[PBEsol] ordered AlP0.25As0.75 [Amm2], -2.4% (001) biaxial strain: a = 3.889 Å, cell length b = 7.775 Å, length of lattice vector c = 11.52 Å, crystallographic density Dx = 3.467 g cm⁻³, ⟨dNN⟩ = 2.400 Å, minimum first-shell coordination distance d_min of Al = 2.375 Å
[PBE] gamma-Si3N4 [Fd-3m]: a = 7.790 Å, crystallographic density Dx = 3.942 g cm⁻³, ⟨dNN⟩ = 1.817 Å; vs observed: a = 7.734 Å (γ (cubic spinel), synchrotron radiation), density = 3.93 g/cm³ (cubic spinel, approximate, high-pressure phase metastable at ambient pressure)
[PBEsol] CoSnO3 [R-3] (remark: not the ground state): a = 5.287 Å, length of lattice vector c = 13.89 Å, crystallographic density Dx = 6.684 g cm⁻³, ⟨dNN⟩ = 2.034 Å
[PBE] CuBiTeSe [Pmc21], +3% (100) biaxial strain: a = 4.181 Å, cell length b = 4.501 Å, length of lattice vector c = 13.01 Å, crystallographic density Dx = 6.499 g cm⁻³, ⟨dNN⟩ = 2.552 Å, minimum first-shell coordination distance d_min of Bi = 2.716 Å
[PBE+D3(BJ)] SrSbSe2F [P4/nmm]: a = 4.076 Å, length of lattice vector c = 14.27 Å, crystallographic density Dx = 5.412 g cm⁻³, ⟨dNN⟩ = 2.599 Å, minimum first-shell coordination distance d_min of Sb = 2.549 Å, first-shell Sb bond distance (max.) = 2.549 Å; vs observed: a = 4.193, c = 14.214 Å (powder diffraction)
[PBEsol] Li4NbO4 [I4/m]: a = 7.633 Å, length of lattice vector c = 3.259 Å, crystallographic density Dx = 3.230 g cm⁻³, ⟨dNN⟩ = 1.924 Å
[PBEsol] GaAlAsSb [Pmm2]: a = 4.179 Å, cell length b = 4.179 Å, length of lattice vector c = 5.912 Å, crystallographic density Dx = 4.718 g cm⁻³, ⟨dNN⟩ = 2.526 Å
[PBEsol] Li2BiNbO6 [R3]: a = 5.221 Å, length of lattice vector c = 14.01 Å, crystallographic density Dx = 6.202 g cm⁻³, ⟨dNN⟩ = 1.970 Å, minimum first-shell coordination distance d_min of Nb = 1.927 Å, first-shell Nb bond distance (max.) = 2.046 Å
[PBEsol] MnCu3 [Cmmm], ε_[010] = +1.5%, uniaxial (remark: not the ground state): a = 5.131 Å, cell length b = 7.259 Å, length of lattice vector c = 2.571 Å, crystallographic density Dx = 8.518 g cm⁻³, ⟨dNN⟩ = 2.565 Å, minimum first-shell coordination distance d_min of Cu = 2.565 Å
[LDA] MnMoO4 [Cmmm], +0.5% biaxial strain in the (010) plane: a = 6.417 Å, cell length b = 6.541 Å, length of lattice vector c = 2.796 Å, crystallographic density Dx = 6.080 g cm⁻³, ⟨dNN⟩ = 1.887 Å, minimum first-shell coordination distance d_min of Mo = 1.933 Å; vs observed: unstrained MnMoO4 (monoclinic, C2/m): density = 4.05 g/cm³ (298 K)
[PBEsol] MgCd2ZnO4 [P3m1]: a = 3.389 Å, length of lattice vector c = 11.17 Å, crystallographic density Dx = 5.656 g cm⁻³, ⟨dNN⟩ = 2.038 Å
[PBE] Cr2WMoN4 [Cm], -2.4% (100) biaxial strain: a = 12.04 Å, cell length b = 2.730 Å, length of lattice vector c = 4.726 Å, crystallographic density Dx = 10.23 g cm⁻³, ⟨dNN⟩ = 2.057 Å, minimum first-shell coordination distance d_min of W = 2.058 Å
[r2SCAN] ordered Si0.5Ge2.5N4 [Pm]: a = 7.966 Å, cell length b = 3.052 Å, length of lattice vector c = 7.980 Å, crystallographic density Dx = 4.968 g cm⁻³, ⟨dNN⟩ = 1.805 Å, interaxial angle β in the conventional cell = 119.9 deg
[PBE] ScInYN3 [P-3m1]: a = 3.347 Å, length of lattice vector c = 16.19 Å, crystallographic density Dx = 6.146 g cm⁻³, ⟨dNN⟩ = 2.346 Å, minimum first-shell coordination distance d_min of In = 2.362 Å, first-shell In bond distance (max.) = 2.363 Å
[r2SCAN+D3(BJ)] Mo3ReS8 [Pmm2], -1.6% biaxial strain in the (010) plane: a = 3.112 Å, cell length b = 12.38 Å, length of lattice vector c = 5.413 Å, crystallographic density Dx = 5.814 g cm⁻³, ⟨dNN⟩ = 2.384 Å, minimum first-shell coordination distance d_min of Re = 2.361 Å
[rev-vdW-DF2] Sn2Si4C3Ge3 [P3m1]: a = 3.381 Å, length of lattice vector c = 21.19 Å, crystallographic density Dx = 4.778 g cm⁻³, ⟨dNN⟩ = 2.132 Å
[PBE+D3(BJ)] Re2WTiTe8 [Pm], at 1 GPa: a = 6.304 Å, cell length b = 3.436 Å, length of lattice vector c = 13.16 Å, crystallographic density Dx = 9.503 g cm⁻³, ⟨dNN⟩ = 2.708 Å, minimum first-shell coordination distance d_min of W = 2.687 Å
[r2SCAN] HgPbO3 [R32], +2% biaxial strain in the (0001) plane: a = 5.959 Å, length of lattice vector c = 14.53 Å, crystallographic density Dx = 10.16 g cm⁻³, ⟨dNN⟩ = 2.229 Å, minimum first-shell coordination distance d_min of Hg = 2.285 Å, first-shell Hg bond distance (max.) = 2.285 Å
[LDA] ZrTiSe4 [I-4m2], +3% biaxial strain in the (001) plane: a = 5.298 Å, length of lattice vector c = 10.10 Å, crystallographic density Dx = 5.330 g cm⁻³, ⟨dNN⟩ = 2.548 Å, minimum first-shell coordination distance d_min of Zr = 2.607 Å, first-shell Zr bond distance (max.) = 2.649 Å
[PBEsol] Ba2ZrTiO6 [P4/mmm]: a = 4.100 Å, length of lattice vector c = 8.130 Å, crystallographic density Dx = 6.195 g cm⁻³, ⟨dNN⟩ = 2.172 Å, minimum first-shell coordination distance d_min of O = 1.937 Å, first-shell O bond distance (max.) = 2.128 Å
[PBE+D3(BJ)] Hf2ZrS6 [R-3], +0.75% (0001) biaxial strain: a = 6.299 Å, length of lattice vector c = 17.18 Å, crystallographic density Dx = 5.406 g cm⁻³, ⟨dNN⟩ = 2.543 Å, minimum first-shell coordination distance d_min of Hf = 2.541 Å, first-shell Hf bond distance (max.) = 2.541 Å
[PBE] cinnabar-phase CdTe: a = 4.604 Å, length of lattice vector c = 10.44 Å, crystallographic density Dx = 6.241 g cm⁻³, ⟨dNN⟩ = 2.883 Å, minimum first-shell coordination distance d_min of Te = 2.883 Å, first-shell Te bond distance (max.) = 2.888 Å; vs observed: CdTe (zinc blende, F-43m): density = 5.8 g/cm³
[PBE+U] Mn3CdO6 [Cmmm]: a = 7.091 Å, cell length b = 10.17 Å, length of lattice vector c = 3.165 Å
[PBE] CuAu-I ordered In0.5Ga0.5As [P-4m2], -0.75% (001) biaxial strain: a = 4.183 Å, length of lattice vector c = 6.038 Å, crystallographic density Dx = 5.256 g cm⁻³, ⟨dNN⟩ = 2.547 Å, minimum first-shell coordination distance d_min of Ga = 2.513 Å, first-shell Ga bond distance (max.) = 2.513 Å
[PBEsol] Ti2ZrSnO8 [I-4], ε_[001] = +2.4%, uniaxial: a = 4.908 Å, length of lattice vector c = 10.77 Å, crystallographic density Dx = 5.552 g cm⁻³, ⟨dNN⟩ = 1.892 Å, minimum first-shell coordination distance d_min of Ti = 1.842 Å, first-shell Ti bond distance (max.) = 1.861 Å
[PBEsol] SrPbTi2O6 [P4/mmm]: a = 5.530 Å, length of lattice vector c = 3.914 Å, crystallographic density Dx = 6.750 g cm⁻³, ⟨dNN⟩ = 2.116 Å
[PBEsol] La2FeTiS6 [Fm-3m], at p = 1.5 GPa: a = 9.040 Å, crystallographic density Dx = 5.160 g cm⁻³, ⟨dNN⟩ = 2.406 Å, minimum first-shell coordination distance d_min of La = 3.197 Å, first-shell La bond distance (max.) = 3.197 Å, change in cell volume = -1.359 %
[PBEsol] In4AlGaAs4Sb2 [P3m1]: a = 4.323 Å, length of lattice vector c = 21.12 Å, crystallographic density Dx = 5.340 g cm⁻³, ⟨dNN⟩ = 2.579 Å, minimum first-shell coordination distance d_min of In = 2.634 Å, first-shell In bond distance (max.) = 2.825 Å
[r2SCAN] NbMoC2 [Pmm2], +0.5% (001) biaxial strain: a = 2.861 Å, cell length b = 2.999 Å, length of lattice vector c = 5.145 Å, crystallographic density Dx = 8.008 g cm⁻³, ⟨dNN⟩ = 2.217 Å, minimum first-shell coordination distance d_min of C = 2.191 Å
[PBEsol] Ag3CuCo2Sn2 [Amm2], +3% uniaxial strain along [100]: a = 4.639 Å, cell length b = 5.643 Å, length of lattice vector c = 9.662 Å, crystallographic density Dx = 9.749 g cm⁻³, ⟨dNN⟩ = 2.644 Å, minimum first-shell coordination distance d_min of Co = 2.388 Å
[PBE+D3(BJ)] ReMoS2Te2 [P3m1], +1% (0001) biaxial strain: a = 3.310 Å, length of lattice vector c = 12.74 Å, crystallographic density Dx = 8.260 g cm⁻³, ⟨dNN⟩ = 2.507 Å, minimum first-shell coordination distance d_min of Mo = 2.416 Å, first-shell Mo bond distance (max.) = 2.709 Å
[r2SCAN] Ga4Al2P3As3 [P3m1], ε_[11-20] = -0.5%, uniaxial: a = 3.922 Å, length of lattice vector c = 19.41 Å, crystallographic density Dx = 4.191 g cm⁻³, ⟨dNN⟩ = 2.396 Å, minimum first-shell coordination distance d_min of As = 2.418 Å, first-shell As bond distance (max.) = 2.459 Å